Simulation summary

Ti$_3$Bi in Pm-3n, No. 223; r2SCAN+rVV10; heat of formation: -0.2 eV per atom
MnFe$_2$Pd$_3$ in P4/mmm, No. 123, on the lattice of MnFe2Co3; PBEsol; DOS within ~0.2 eV of E$_F$: 1.245 states/eV per atom; spin polarization ratio near the Fermi energy: -61.56 %; highest spin magnetic moment among all atomic sites: 3.437 μ_B
RhSn$_2$ in I4/mcm, No. 140, +1% biaxial strain in the (110) plane; r2SCAN; DOS within ~0.2 eV of E$_F$: 0.392 states/eV per atom; ΔE vs. the undeformed cell: 2.453 meV atom⁻¹; half-trace of the in-plane stress tensor (compression negative): 1.954 GPa
HfSnSe2Te2 in C2/m; LDA (remark: doubtful: it includes the strain energy of another functional's geometry); heat of formation: -0.6 eV per atom
AlBAsSb in Pmm2, No. 25, +1.5% uniaxial strain along [001]; LDA; computed band gap: 0.0 eV
TiIrRhSn in I-4m2; HSE06; computed band gap: 0.0 eV
LaSeO$_3$H in P2$_1$/m, No. 11; PBEsol; lowest ω$_{opt}$(Γ) (< 0 if imaginary): 35.59 cm^-1; average ε$_∞$: 3.499; static refractive index n(0) averaged over directions: 1.871
Ga$_2$AlAsSb$_2$ in P3m1, No. 156, +0.75% uniaxial strain along [0001]; r2SCAN; mean atomic volume: 27 Å³ per atom
Mn2FeOsSi8 in I4/mmm; LAK; DOS within ~0.4 eV of E$_F$: 0.373 states/eV per atom
BaPtAl$_2$ in R-3m, No. 166; r2SCAN; phonon resistivity ρ$_{ph}$ perpendicular to c at T = 300 K: 30.52 μΩ·cm; c-axis resistivity due to electron-phonon scattering at 300 K: 198.1 μΩ·cm; electron-phonon interaction constant lambda: 0.913; electron MFP at 300 K: 3.804 nm
wurtzite MgSe; BLYP; lowest ω$_{opt}$(Γ) (< 0 if imaginary): 74.42 cm^-1
PtIn2 in Fm-3m, +4.5% shear strain between [110] and [001]; HSEsol; computed band gap: 0.0 eV
InGa$_5$Al$_2$O$_{12}$ in P1, No. 1; LDA (remark: doubtful: it includes the strain energy of another functional's geometry); heat of formation: -2.4 eV per atom
In5As4P in Imm2; SCAN+rVV10; mean atomic volume: 27 Å³ per atom
A15 V$_3$Au in Pm-3n, No. 223; PBEsol; mean atomic volume: 14 Å³ per atom; vs experimental value: V3Au (Pm-3m): volume = 15.57 Å³/atom (diffraction)
ordered Cd$_{0.4}$Hg$_{0.6}$Te in R3m, No. 160, -2% biaxial strain in the (0001) plane; optB88-vdW; mean atomic volume: 36 Å³ per atom
HfTi2SnC4 in P3m1; BEEF-vdW (remark: doubtful); electron band mass: 0.94 m0
ScAuPtZn in F-43m, No. 216; MS1; mean atomic volume: 16 Å³ per atom
CsTlIn2Br4 in P2/m; HSE06; computed smallest direct gap: 2.894 eV
YN$_2$ in C2/c, No. 15; r2SCAN; mean atomic volume: 13 Å³ per atom
NiAlP in F-43m, No. 216; PET-OMat-S (machine-learned potential); isotropic aggregate V$_P$: 6.194 km s⁻¹; polycrystalline shear wave velocity: 2.775 km s⁻¹; Debye temperature (elastic): 390.4 K
GaAlSeS in P3m1; rev-vdW-DF2; computed band gap: 1.3 eV
YTiIr2Al in I-4m2; PBEsol; heat of formation: -0.8 eV per atom
LiYTe$_2$ in P-3m1, No. 164; MACE-MPA-0 (machine-learned potential); bulk modulus B$_0$: 25 GPa
Hf3Mn2Pd in P4/mmm; BLYP; DOS within ~0.2 eV of E$_F$: 0.490 states/eV per atom
Y6AlGaSe4 in C2/m; PBEsol; isotropic aggregate V$_P$: 4.918 km s⁻¹; polycrystalline shear wave velocity: 2.830 km s⁻¹; Debye temperature (elastic): 325.1 K
CSi$_5$ in P2/m, No. 10; GFN1-xTB (tight binding); mean atomic volume: 18 Å³ per atom
RbScSe2 in R-3m; PBEsol; orientationally averaged effective hole mass (harmonic average): 0.364 m0; isotropic shear modulus μ (Hill approximation): 26.48 GPa; aggregate Young's modulus Y (VRH): 65.96 GPa; elastic constant C$_{11}$: 79.17 GPa; elastic constant C$_{12}$: 22.81 GPa
V$_2$TiSiC$_4$ in P3m1, No. 156, +0.75% uniaxial strain along [0001]; r2SCAN; lowest ω$_{opt}$(Γ) (< 0 if imaginary): 102.2 cm^-1
ordered W$_{0.375}$Mo$_{0.625}$ in Fmmm, No. 69; PBEsol; heat of formation: 0.0 eV per atom
ordered Ti$_{0.5}$Zr$_{0.5}$B in Amm2, No. 38, on the lattice of TiTaB2; PBEsol; electron-phonon interaction constant lambda: 0.367; electron MFP at 300 K: 5.193 nm
CaAl$_2$Te$_4$ in P4/nbm, No. 125; ωB97X; computed band gap: 6.1 eV